Task: estimate the r2SCAN meta-GGA result for La3MgAlS7 (P63).
Answer: r2SCAN-calculated ε_inf 6.01

Task: estimate the r2SCAN meta-GGA result for NiZr2P2 (P6_3/mmc).
Answer: E_form -1.4 eV atom⁻¹

Task: estimate the r2SCAN meta-GGA result for a neutral Te vacancy in Ba2SiTe4 (P21/m).
Answer: M_tot(with vacancy) − M_tot(pristine) 0.00 μB

As measured, YNbO4 (C2/c) has a band gap of 4.55 eV (monoclinic fergusonite, powder, UV-vis diffuse reflectance).
Q: What does HSE06 hybrid DFT give for monoclinic yttrium orthoniobate?
A: The calculated bandgap energy is 5.2 eV.

Q: What does r2SCAN+U give for the (010) surface of CuNbO3F (P-1)?
A: The surface energy is 0.6 J m⁻².

Task: estimate the r2SCAN+U result for a neutral oxygen-site vacancy in delafossite copper(I) ferrite.
Answer: M_tot(with vacancy) − M_tot(pristine) 0.00 μB

Task: estimate the r2SCAN meta-GGA result for a (310)-oriented surface of Al12Ac (I4/mmm).
Answer: surface energy 1.0 J m⁻²

Q: What does r2SCAN meta-GGA give for FeMn4C2 (C2)?
A: The bulk modulus K is 130 GPa.